{"formula": "ordered CdS0.5Se0.5", "sg": "P3m1, no. 156", "xc": "HSE06@PBE", "theoretical minimum direct energy gap [eV]": 1.485}
{"formula": "ScInSe3", "sg": "Cm, no. 8", "xc": "GGA-PBEsol", "theoretical minimum direct energy gap [eV]": 0.510}
{"formula": "β-quartz silica", "xc": "PBE+D3", "theoretical minimum direct energy gap [eV]": 5.589, "experiment": "SiO2 (P42/mnm): optical gap 8.75 eV (single crystal, 290 K, optical absorption threshold)"}
{"formula": "GaAlAsSb", "sg": "R3m, no. 160", "case": "+3% shear strain between [1-100] and [11-20]", "xc": "GW (G0W0@PBE)", "remark": "doubtful: the step to a band edge, which was taken from another method's bands, may not hold here", "theoretical minimum direct energy gap [eV]": 1.028}
{"formula": "WMo2Si6", "sg": "C222, no. 21", "case": "-3% uniaxial strain along [010]", "xc": "HSE06 hybrid DFT", "theoretical minimum direct energy gap [eV]": 1.054}
{"formula": "lithium iodide", "sg": "I4/mmm, no. 139", "xc": "GW (G0W0@PBE)", "theoretical minimum direct energy gap [eV]": 6.157, "experiment": "LiI (NaCl structure, Fm-3m): band gap 6.1 eV"}
{"formula": "ScInGa2O6", "sg": "R3, no. 146", "case": "+0.75% biaxial strain in the (0001) plane", "xc": "DFT-LDA", "theoretical minimum direct energy gap [eV]": 2.780}
{"formula": "Pb2ZrSnO6", "sg": "P4mm, no. 99", "xc": "GGA-PBEsol", "theoretical minimum direct energy gap [eV]": 2.513}
{"formula": "ordered SnS0.5Se1.5", "sg": "Pm, no. 6", "case": "+2.4% uniaxial strain along [001]", "xc": "DFT-LDA", "remark": "doubtful: the k-points may have missed a band edge, or a crossing of bands", "theoretical minimum direct energy gap [eV]": 0.551}
{"formula": "NaBiF2Cl2", "sg": "P4mm, no. 99", "xc": "PBE0", "theoretical minimum direct energy gap [eV]": 4.581}
{"formula": "Li3N", "sg": "P6/mmm", "xc": "HSE06@PBE", "theoretical minimum direct energy gap [eV]": 2.246}
{"formula": "CdMgC2S6", "sg": "R-3, no. 148", "case": "+1% biaxial strain in the (0001) plane", "xc": "HSE06@PBE", "theoretical minimum direct energy gap [eV]": 2.275}
{"formula": "2H-aluminum phosphide", "case": "on the lattice of GaP", "xc": "GW (G0W0@PBE)", "theoretical minimum direct energy gap [eV]": 3.320, "experiment": "unstrained AlP (zincblende, F-43m): smallest direct gap 3.62 eV (300 K, excitonic gap, photoluminescence)"}
{"formula": "GeSi11", "sg": "P-4m2, no. 115", "case": "+1.2% biaxial strain in the (001) plane", "xc": "GGA-PBE", "theoretical minimum direct energy gap [eV]": 0.483}
{"formula": "Ga3P2As", "sg": "Cc, no. 9", "case": "-3% biaxial strain in the (001) plane", "xc": "HSE06@PBE", "theoretical minimum direct energy gap [eV]": 2.380}
{"formula": "In3Ga2AlP6", "sg": "Cm, no. 8", "case": "+0.75% biaxial strain in the (001) plane", "xc": "HSE06@PBE", "theoretical minimum direct energy gap [eV]": 1.909}
{"formula": "SnSi2O6", "sg": "C2, no. 5", "xc": "r2SCAN meta-GGA", "theoretical minimum direct energy gap [eV]": 4.269}
{"formula": "cubic rubidium cadmium fluoride", "xc": "GGA-PBE", "theoretical minimum direct energy gap [eV]": 4.742}
{"formula": "In3GaO6", "sg": "R3", "xc": "HSE06@PBE", "theoretical minimum direct energy gap [eV]": 2.981}
{"formula": "wurtzite Si0.5Ge0.5", "sg": "P6_3mc, no. 186", "xc": "GFN1-xTB (tight binding)", "theoretical minimum direct energy gap [eV]": 1.050}
{"formula": "BiGaS3", "sg": "R3c, no. 161", "xc": "r2SCAN meta-GGA", "theoretical minimum direct energy gap [eV]": 1.177}
{"formula": "NaBaBi", "sg": "P-62m", "case": "+0.75% biaxial strain in the (0001) plane", "xc": "HSE06@PBE", "theoretical minimum direct energy gap [eV]": 0.892}
{"formula": "MoSTe", "sg": "P3m1, no. 156", "case": "-2% biaxial strain in the (0001) plane", "xc": "DFT-LDA", "remark": "doubtful: the gap is so narrow that the bands may be crossed or inverted", "theoretical minimum direct energy gap [eV]": 0.645}
{"formula": "ordered Ge0.625Si0.375", "sg": "Cm, no. 8", "case": "-3% uniaxial strain along [010]", "xc": "mBJ", "theoretical minimum direct energy gap [eV]": 0.577}
{"formula": "CdZnS2", "sg": "P3m1", "xc": "PBE0@PBE", "theoretical minimum direct energy gap [eV]": 2.913}
{"formula": "rhombohedral aluminum carbide", "xc": "HSE06 hybrid DFT", "theoretical minimum direct energy gap [eV]": 2.934}
{"formula": "TiSi5N8", "sg": "I-4, no. 82", "case": "at 6 GPa", "xc": "HSE06 hybrid DFT", "theoretical minimum direct energy gap [eV]": 4.335}
{"formula": "In4Al2P3As3", "sg": "Pmm2, no. 25", "case": "-3% biaxial strain in the (001) plane, other dimensions held", "xc": "HSE06@PBE", "theoretical minimum direct energy gap [eV]": 1.701}
{"formula": "beryllium chloride", "sg": "P-3m1, no. 164", "case": "-1.6% uniaxial strain along [1-100]", "xc": "PBE+D3(BJ)", "theoretical minimum direct energy gap [eV]": 6.264}
{"formula": "Cs2Al2SO3", "sg": "R-3m, no. 166", "xc": "HSE06 hybrid DFT", "theoretical minimum direct energy gap [eV]": 4.819}
{"formula": "InSbSTe2", "sg": "R3m, no. 160", "xc": "DFT-LDA", "remark": "doubtful: the gap is so narrow that the bands may be crossed or inverted", "theoretical minimum direct energy gap [eV]": 0.165}
{"formula": "Sn2Ge2P2IBr", "case": "nanosheet, +1.5% biaxial strain in its plane", "xc": "r2SCAN meta-GGA", "theoretical minimum direct energy gap [eV]": 1.189}